DFT results

Crystal  Space group  System  Method  Result  experiment
In4 Mg1 Se7  C2  -  HSEsol  calculated minimum direct band gap 1.70 eV; calculated electronic band gap E$_g$ with SOC included 1.64 eV; ρ 5.10 g/cm^3; ΔE vs. competing phases 9 meV atom⁻¹  -
Ga2 P4 Sn1 Zn1  I$\bar{4}$2m  temperature: 300  r2SCAN meta-GGA  highest principal lattice thermal conductivity (LTC) at room temperature from an r2SCAN phonon BTE calculation 50.71 W/(m·K); isotope-pure κ$_{ph}$ at room temperature, averaged over directions (BTE, r2SCAN) 56.87 W/(m·K); four-phonon contribution to the total scattering rate of heat-carrying phonons at room temperature (BTE, r2SCAN) 13.5 %; Λ$_{50}$ at room temperature (phonon BTE, r2SCAN) 531.9 nm; a-axis lattice thermal conductivity at room temperature (r2SCAN, phonon BTE) 50.71 W/(m·K); component of the lattice thermal conductivity tensor along b at room temperature (DFT-r2SCAN, BTE) 50.71 W/(m·K)  -
B2 Cs2 O12 Rb1 Ta3  Cm  -  PBE0  mean atomic volume 14 Å3/atom  -
Cu2 Na2 Se4 Ti1  P4$_2$/mcm  -  r²SCAN+rVV10  total magnetic moment per atom 0.0 μ_B/atom  -
Al1 F6 Y1  Fm$\bar{3}$m  -  r2SCAN meta-GGA  K$_0$ 100 GPa  -
IrAl4  C2/m  wavelength: 633, thickness: 10  r²SCAN, from the optical spectrum  free-carrier plasma frequency ω$_p$ 4.48 eV  -
As2 Cs5 P1 Sn1  Pnma  -  r²SCAN+rVV10  G-modulus 7 GPa; Young's modulus 19 GPa  -
I2 La2 Tl1  R$\bar{3}$m  -  r2SCAN meta-GGA  K$_0$ 14 GPa  -
Ga1 Sb1 Te1  Pnma  temperature: 600, bands: hse06, carriers: electrons, doping: 19  r²SCAN's bands fitted to HSE06's (with spin-orbit coupling)  E$_{CBM}$ − E$_{VBM}$ of the bands used (HSE06+SOC) 0.57 eV  -
Ga3 N3 O1 Zn1  P3m1  -  HSE06 hybrid DFT  calculated minimum direct band gap 2.67 eV; calculated electronic band gap E$_g$ with SOC included 2.66 eV  -
K4MgBi2  R-3m  -  evGW0  calculated E$_{gap}$ 1.3 eV  -
AsOCl  P212121  -  r²SCAN+D4  ρ 3.13 g/cm^3; ΔE vs. competing phases 6 meV atom⁻¹  -
Ni2Pt3  C2/m  -  r2SCAN meta-GGA  mean atomic volume 14 Å3/atom  -
Ni7 O8 V1  Fm$\bar{3}$m  -  r²SCAN+U  total magnetic moment per atom 0.3 μ_B/atom  -
zirconium monoxide (ZrO)  Pm$\bar{3}$m  (310)-oriented surface  r2SCAN meta-GGA  workfunction 2.9 eV  -
2H-tungsten disulphide  -  -  r²SCAN+rVV10  mean atomic volume 18 Å3/atom  volume 17.68 Å³/atom (diffraction)
CsBa2SiO4F  I4/mcm  -  a fit to the RPA's screening (on r²SCAN's bands)  screening wavenumber 1.37 Å⁻¹  -
Cd5 I4 P2  C222  -  r²SCAN+rVV10  formation energy -0.4 eV/atom  -
MnGe2O6  P42/mnm  temperature: 300, grain: 20  r2SCAN meta-GGA  four-phonon contribution to the total scattering rate of heat-carrying phonons at room temperature (BTE, r2SCAN) 2.6 %; Λ$_{50}$ at room temperature (phonon BTE, r2SCAN) 91.3 nm  -
perovskite sodium magnesium hydride  -  -  r2SCAN meta-GGA  K$_0$ 41 GPa  -
Al2 Ga2 Y1  I4/mmm  -  r2SCAN meta-GGA  formation energy -0.4 eV/atom  -
Ga1 Se3 Y4  I4/mmm  -  r2SCAN meta-GGA  formation energy -1.8 eV/atom  -
Fe2 S4 Sn1  P$\bar{4}$2m  -  r2SCAN meta-GGA  maximum magnetic moment on an individual atom 3.16 μ_B; net magnetization 0.00 T; energy of the lowest non-ferromagnetic order relative to the ferromagnetic state -200 meV per magnetic atom  -
Al20 Nb3 Ti1  P312  -  r2SCAN meta-GGA  total magnetic moment per atom 0.1 μ_B/atom  -